Simulation summary

formula & space group & system & experiment & method & calculated bandgap energy [eV] \\
\hline
ordered W$_{0.5}$Mo$_{0.5}$O$_{3}$ & Amm2 & - & - & vdW-DF2 & 1.27 \\
CaH$_{12}$O$_{6}$Br$_{2}$ & P321 & +1% uniaxial strain along [0001] & - & DFT-PBE & 4.33 \\
BiSbS3 & - & sheet, +1.6% biaxial strain in its plane & - & HSE06@PBE & 1.25 \\
GaAlSb2 & R3m & - & - & GLLB-SC & 0.46 \\
GeYSbTe4 & - & sheet & - & DFT-PBEsol & 0.73 \\
ordered W$_{0.25}$Mo$_{0.75}$Se$_{0.5}$Te$_{1.5}$ & P3m1 & - & - & rev-vdW-DF2 & 0.59 \\
ordered PbS$_{0.5}$Se$_{0.5}$ & P4/mmm & +1% uniaxial strain along [001] & unstrained PbS0.5Se0.5 (alloy, Fm-3m): band gap = 0.33 eV (300 K) & HSE06@PBE & 0.49 \\
ZnCd$_{5}$S$_{6}$ & P3m1 & -0.5% biaxial strain in the (0001) plane & - & DFT-HSE06 & 2.34 \\